- Hf<sub>2</sub>ZrNi [#123]: rSCAN formation enthalpy -0.20 eV atom⁻¹
- LaScZn<sub>4</sub> [#191]: HSE06 elastic constant C<sub>33</sub> 119.8 GPa, elastic constant C<sub>44</sub> 32.73 GPa, Poisson's ratio from the Hill-averaged bulk and shear moduli 0.231, polycrystalline longitudinal sound velocity 4.631 km/s, polycrystalline transverse sound velocity 2.739 km/s, Debye temperature derived from elastic moduli 328.7 K
- chalcopyrite silver indium telluride, uniaxial [110] strain of +0.75%: r²SCAN+rVV10 average volume per atom 33.5 Å3/atom; vs expt.: unstrained AgInTe2 (I-42d): volume = 33.02 Å³/atom (diffraction)
- Sr<sub>2</sub>Ni<sub>3</sub> [#164]: MS2 calculated E<sub>gap</sub> 0.00 eV